Formula; Space group; System; Method; Result; observed
ZnZrO3; R-3; -; r2SCAN+rVV10; calculated smallest direct gap 4.490 eV; -
OsCu5; #65; -; r2SCAN+rVV10; energy of formation 0.3 eV per atom; -
hexagonal close-packed metallic lithium; -; -; PBEsol; "elastic constant C13 4.56 GPa; elastic constant C33 31.38 GPa; elastic constant C44 4.13 GPa; Poisson's ratio (Hill average) 0.345; longitudinal speed of sound in a polycrystal 5.901 km/s"; "Li (Im-3m): Poisson's ratio 0.346 (Voigt-Reuss-Hill average of measured elastic constants); Li (phase not stated): longitudinal speed of sound 6030 m/s (83 K)"
ZnS; R3m; +3% biaxial strain in the (0001) plane; HSE06; calculated band gap 3.0 eV; unstrained ZnS (phase not stated): band gap 3.7 eV (bulk)
Li5NCl2; #166; -; LC-ωPBE; calculated band gap 8.3 eV; -
Cu2HgSiSe4; I-42m; -; HSE06; calculated smallest direct gap 0.949 eV; -
SrPtAl; #189; fixed CaPtAl cell; HSE06; density of states within about 0.2 eV of the Fermi level 0.382 states/eV per atom; -
LaInO3 (lanthanum indate); #167; -; r2SCAN+D4; energy of formation -2.8 eV per atom; -